Simulation summary

orthorhombic Hf₃ZrN₄ (Imm2)
functional: SevenNet-0 (machine-learned potential)
shear modulus (Hill average): 107.9 GPa
Young's modulus (Hill average): 285.1 GPa
Poisson's ratio (Hill average): 0.321
longitudinal speed of sound in a polycrystal: 5.850 km/s
transverse speed of sound in a polycrystal: 3.002 km/s
elastic Debye temperature: 439.2 K

hexagonal Mn₃Co₃AsP₂ (P6̄2m)
functional: MACE-MPA-0 (machine-learned potential)
shear modulus (Hill average): 70.20 GPa
Young's modulus (Hill average): 178.5 GPa
elastic constant C11: 230.1 GPa
elastic constant C12: 72.31 GPa
elastic constant C13: 97.51 GPa
elastic constant C33: 179.0 GPa

rhombohedral In₃Ga₂P₂As₃ (R3m)
functional: PBEsol
shear modulus (Hill average): 33.00 GPa
Young's modulus (Hill average): 84.40 GPa
elastic constant C11: 111.0 GPa
elastic constant C12: 41.05 GPa
elastic constant C13: 35.49 GPa
elastic constant C33: 126.9 GPa

orthorhombic ZnCd₃SSeTe₂ (Pmm2)
functional: Stillinger-Weber (force field)
shear modulus (Hill average): 26.62 GPa
Young's modulus (Hill average): 68.46 GPa
highest zone-centre vibration of the computed cell: 354.9 cm⁻¹
energy of mixing from Cd4SSeTe2 and Zn4SSeTe2 in the Pmm2 structure: 11.18 meV/atom
Poisson's ratio (Hill average): 0.286
longitudinal speed of sound in a polycrystal: 3.985 km/s

monoclinic Al₅SbPAs₃ (Cm)
functional: GFN1-xTB (tight binding)
shear modulus (Hill average): 27.88 GPa
Young's modulus (Hill average): 73.65 GPa
highest zone-centre vibration of the computed cell: 406.9 cm⁻¹
Poisson's ratio (Hill average): 0.321
Vickers hardness (empirical estimate): 4.209 GPa
longitudinal speed of sound in a polycrystal: 5.251 km/s

rhombohedral In₃GaAlP₅ (R3m)
functional: PET-OMat-S (machine-learned potential)
shear modulus (Hill average): 36.00 GPa
Young's modulus (Hill average): 91.21 GPa
elastic constant C11: 117.5 GPa
elastic constant C12: 40.51 GPa
elastic constant C13: 34.03 GPa
elastic constant C33: 134.6 GPa

Al3InPAs3 (Pmm2)
functional: PET-OMAD-S (machine-learned potential)
shear modulus (Hill average): 33.66 GPa
Young's modulus (Hill average): 86.48 GPa
energy of mixing from In4PAs3 and Al4PAs3 in the Pmm2 structure: 9.489 meV/atom
Poisson's ratio (Hill average): 0.284
Vickers hardness (empirical estimate): 5.083 GPa
longitudinal speed of sound in a polycrystal: 5.288 km/s

orthorhombic Mg₂CdZn₃O₆ (Pmmm)
functional: MACE-MPA-0 (machine-learned potential)
shear modulus (Hill average): 63.05 GPa
Young's modulus (Hill average): 166.5 GPa
highest zone-centre vibration of the computed cell: 537.6 cm⁻¹
Poisson's ratio (Hill average): 0.321
longitudinal speed of sound in a polycrystal: 6.373 km/s
transverse speed of sound in a polycrystal: 3.275 km/s

monoclinic Sb₄Se₃Te₃ (C2/m)
functional: PET-OMat-S+D3(BJ) (machine-learned potential)
shear modulus (Hill average): 20.45 GPa
Young's modulus (Hill average): 52.19 GPa
Poisson's ratio (Hill average): 0.276

monoclinic Pt₂O₂SeS (Pm)
functional: rVV10
shear modulus (Hill average): 44.51 GPa
Young's modulus (Hill average): 113.1 GPa
energy of mixing from PtOSe and PtOS in the P3m1 structure: 0.009 meV/atom

rhombohedral Li₂TaNbO₆ (R3)
functional: PBE
shear modulus (Hill average): 67.51 GPa
Young's modulus (Hill average): 168.5 GPa
elastic constant C11: 198.7 GPa
elastic constant C12: 55.41 GPa
elastic constant C13: 65.92 GPa
elastic constant C33: 233.8 GPa

monoclinic ZnSnAsP (Cc)
functional: MACE-MPA-0+D3(BJ) (machine-learned potential)
shear modulus (Hill average): 29.72 GPa
Young's modulus (Hill average): 78.74 GPa
highest zone-centre vibration of the computed cell: 332.3 cm⁻¹
energy of mixing from ZnSnAs2 and ZnSnP2 in the I-42d structure: -0.663 meV/atom
Poisson's ratio (Hill average): 0.325
longitudinal speed of sound in a polycrystal: 4.761 km/s

cubic Hg₄TeSe₃ (P4̄3m)
functional: LDA
remark: doubtful
shear modulus (Hill average): 11.63 GPa
Young's modulus (Hill average): 32.55 GPa
Poisson's ratio (Hill average): 0.400
longitudinal speed of sound in a polycrystal: 2.913 km/s
transverse speed of sound in a polycrystal: 1.191 km/s
elastic Debye temperature: 129.8 K

tetragonal MnFeNi₂ (P4/mmm)
functional: MEAM (force field)
shear modulus (Hill average): 66.41 GPa
Young's modulus (Hill average): 176.2 GPa
elastic constant C11: 227.3 GPa
elastic constant C12: 138.0 GPa
elastic constant C13: 136.2 GPa
elastic constant C33: 247.1 GPa

tetragonal K₂NiO₂ (I4/mmm)
functional: SevenNet-0+D3(BJ) (machine-learned potential)
shear modulus (Hill average): 13.43 GPa
Young's modulus (Hill average): 34.92 GPa
elastic constant C11: 40.89 GPa
elastic constant C12: 16.54 GPa
elastic constant C13: 19.22 GPa
elastic constant C33: 85.12 GPa

rutile-type MgH₂
functional: r2SCAN
shear modulus (Hill average): 38.47 GPa
Young's modulus (Hill average): 93.27 GPa
elastic constant C11: 77.90 GPa
elastic constant C12: 39.00 GPa
elastic constant C13: 29.83 GPa
elastic constant C33: 144.5 GPa

monoclinic Pt₂GeSi (P2₁/m)
functional: PET-OMAD-S (machine-learned potential)
shear modulus (Hill average): 56.91 GPa
Young's modulus (Hill average): 153.7 GPa

ZB InP
functional: PET-MAD-S 1.6 (machine-learned potential)
shear modulus (Hill average): 29.83 GPa
Young's modulus (Hill average): 77.53 GPa
elastic constant C11: 89.17 GPa
elastic constant C12: 52.09 GPa
elastic constant C44: 41.03 GPa
Poisson's ratio (Hill average): 0.299
expt.: shear modulus 34 GPa, Young's modulus 92 GPa (zincblende, single crystal, 300 K, any direction within (111) plane, derived from measured elastic constants, ultrasound velocity), C11 101.1 GPa (298 K), C12 56.1 GPa (zincblende, 300 K), C44 46 GPa (single crystal, 298 K), Poisson's ratio 0.369 (zincblende, single crystal, 300 K, stress and transverse strain within {111} plane, from measured elastic constants, ultrasonic wave velocities)

rhombohedral MoS₂
functional: GFN1-xTB (tight binding)
remark: doubtful: it relaxed to a cell whose proportions differ from the given one's by over 8%
shear modulus (Hill average): 26.23 GPa
Young's modulus (Hill average): 67.54 GPa
elastic constant C11: 151.2 GPa
elastic constant C12: 44.15 GPa
elastic constant C13: 12.45 GPa
elastic constant C33: 75.32 GPa
expt.: C33 48.32 GPa (3-layer polytype, Raman interlayer breathing modes); MoS2 (phase not stated): Young's modulus 270 GPa (ultrathin 2D layer)

zinc-blende CdSe (F-43m)
functional: PET-MAD-S 1.6 (machine-learned potential)
shear modulus (Hill average): 15.21 GPa
Young's modulus (Hill average): 41.27 GPa
elastic constant C11: 60.05 GPa
elastic constant C12: 42.17 GPa
elastic constant C44: 21.70 GPa
highest zone-centre vibration of the computed cell: 176.5 cm⁻¹
expt.: CdSe (F-43m): Young's modulus 53 GPa (film, on GaSb (211)B substrate, nanoindentation); CdSe (P63mc): shear modulus 15 GPa (polycrystal, 298 K)

orthorhombic CoPdAs (Pnma)
functional: PET-OMat-S (machine-learned potential)
shear modulus (Hill average): 46.84 GPa
Young's modulus (Hill average): 128.3 GPa

hexagonal Mo₃InTe₃ (P6₃/m)
functional: PET-OMAD-S (machine-learned potential)
shear modulus (Hill average): 23.37 GPa
Young's modulus (Hill average): 58.00 GPa
elastic constant C11: 46.51 GPa
elastic constant C12: 19.56 GPa
elastic constant C13: 18.82 GPa
elastic constant C33: 176.7 GPa

monoclinic Ti₂Si₂N₄SO (Cm)
functional: SevenNet-0+D3(BJ) (machine-learned potential)
shear modulus (Hill average): 57.22 GPa
Young's modulus (Hill average): 143.2 GPa
highest zone-centre vibration of the computed cell: 986.9 cm⁻¹

Mg3LiAu2 (P-3m1)
functional: MACE-MPA-0 (machine-learned potential)
shear modulus (Hill average): 26.95 GPa
Young's modulus (Hill average): 69.78 GPa
highest zone-centre vibration of the computed cell: 328.7 cm⁻¹
energy of mixing from MgAu and MgLi in the Pm-3m structure: -109.7 meV/atom
Poisson's ratio (Hill average): 0.295
longitudinal speed of sound in a polycrystal: 3.565 km/s